DFT results

Within GGA-PBEsol, hcp Y [P63/mmc] is found to have a cell volume per atom of 31 Å³/atom. In the lab, it shows a volume of 33.01 Å³/atom (diffraction).